PBE run on SrAgSeF (P4/nmm), (100) surface, 10.5 Å film finished: average nearest-neighbor distance = 2.557 Å, slab thickness d between the centres of the outermost atoms = 8.706 Å, minimum interatomic distance = 2.365 Å
HSE06@PBE run on ilmenite-type lithium niobate(10-11) slab, 17.3 Å film finished: electron affinity = 3.01 eV; vs lab value: LiNbO3 (R3c): electron affinity 1.5 eV
PBE run on ordered Mg0.5Zn0.5O (Amm2), neutral oxygen vacancy (V_O) (site 6 of 6), 24-atom cell, from the pure elements finished: formation energy = 5.73 eV
PBE run on Ga4AlPAs4 (P1), neutral As vacancy (site 3 of 4), 30-atom cell finished: computed maximum gap around the Fermi energy = 0.235 eV, computed E_gap (HOMO-LUMO) = 0.000 eV
PET-OMat-S (machine-learned potential) run on Ag3LiCd2 (P-3m1) finished: bulk modulus K = 63 GPa
LDA run on Cs8Mg4SbAs3I4 (P1) finished: average distance d_avg from Sb to the 2 nearest atoms = 2.724 Å
HSE06 run on BiSbSe2Te (R3m), two-dimensional (2D) nanosheet, 3 layers (remark: doubtful) finished: electron affinity = 5.41 eV
PET-OMat-S (machine-learned potential) run on AuCuSn2 (P-6m2) finished: minimum optical phonon frequency ω_min at the Γ point (imaginary modes negative) = 42.97 cm^-1
PBEsol run on GaAl6As5Sb2 (Cm), neutral arsenic-on-antimony antisite (As_Sb) (next to 4 Al), 42-atom cell, from the pure elements finished: formation energy = -0.83 eV
r²SCAN+D3(BJ) run on actinium dihydride (Fm-3m) finished: DOS near E_F (about ±0.4 eV) = 0.271 states/eV per atom
HSE06@PBE run on SnF4 (I4/mmm), sheet, 1 layer finished: electron affinity = 5.95 eV
LDA run on PbSi2Ge3(100) slab (I-4m2), 6.2 Å film (remark: doubtful: it includes the strain energy of another functional's geometry) finished: surface energy σ = 0.88 J/m2
r²SCAN+rVV10 run on MoReS2Te2 (Imm2), (110) surface, 15.0 Å film finished: work function = 4.82 eV
PBE run on ZnPb (Pm-3m), (110) surface, 7.8 Å film finished: work function = 3.96 eV
LDA run on ScGeSbTe4 (R3m) finished: formation energy per atom = -0.32 eV/atom
PBE run on Li2CoCl4 (Cmmm) finished: unit-cell edge length a = 7.321 Å, b = 10.27 Å, c lattice constant = 3.637 Å; vs lab value: a = 7.139, b = 10.19, c = 3.594 Å (low temperature orthorhombic, 3.5 K, neutron powder diffraction, on the paper's own axes)
PBE run on NaAg3Li4S4 (P-43m) finished: polycrystalline P-wave velocity = 4.321 km s⁻¹, shear sound speed (polycrystalline) = 2.141 km s⁻¹, elastic Debye temperature θ_D = 270.4 K
PBEsol run on Zr2NiZnAl2(010) slab (C2/m), 7.6 Å film finished: work function = 4.07 eV
LDA run on HfZrSe2Te2 (C2/m) finished: DOS near E_F (about ±0.2 eV) = 0.208 states/eV per atom
LDA run on Ta3NbO10 (Pm), neutral O vacancy (site 2 of 10), 28-atom cell (remark: doubtful: the moment doesn't fit the electron count, so bands are partly filled on this k-mesh) finished: cell spin magnetic moment = 0.551 Bohr magnetons, largest local spin magnetic moment μ_spin = 0.163 Bohr magnetons
SevenNet-l3i5 (machine-learned potential) run on ordered NiSe0.5Te0.5 (P4mm) (remark: doubtful: it includes the strain energy of another functional's geometry) finished: formation energy per atom = -0.21 eV/atom
PBEsol run on In2GaAsSb2 (P3m1), substitutional selenium impurity at the antimony site (Se_Sb) (next to 1 Ga and 3 In), 1 in 12 finished: unit-cell edge length a = 4.421 Å, c lattice constant = 21.53 Å, mean distance between the dopant and its 4 nearest neighbours = 2.697 Å, ΔV_atom/V_atom = -0.328 %
revPBE run on tungsten digermanide(001) slab (I4/mmm), 8.3 Å film finished: DOS near E_F (about ±0.2 eV) = 0.658 states/eV per atom
PBE run on TiNb2CN2 (I4mm), neutral titanium vacancy (V_Ti), 30-atom cell finished: DOS near E_F (about ±0.4 eV) = 0.389 states/eV per atom